Calculated properties

Ga3Al3As2Sb4 (space group Cm) by PBEsol => lattice constant a 22.01 Å, lattice constant b 4.239 Å, lattice constant c 7.341 Å, density 4.766 g/cm³, mean distance to the nearest neighbour 2.548 Å, β of the conventional cell 109.4 °
DyCoSn (space group Pnma) by PBE => lattice constant a 7.295 Å, lattice constant b 4.595 Å, lattice constant c 7.289 Å [expt.: a = 7.156, b = 4.546, c = 7.474 Å (diffraction, on the paper's own axes)]
InAl2Sb2As (space group Imm2) by PBEsol => lattice constant a 4.349 Å, lattice constant b 12.95 Å, lattice constant c 6.124 Å, density 4.693 g/cm³, mean distance to the nearest neighbour 2.560 Å
GaIn3O6 (space group Pm) by PBEsol => lattice constant a 5.913 Å, lattice constant b 3.401 Å, lattice constant c 6.511 Å, density 6.787 g/cm³, mean distance to the nearest neighbour 2.032 Å, β of the conventional cell 107.6 °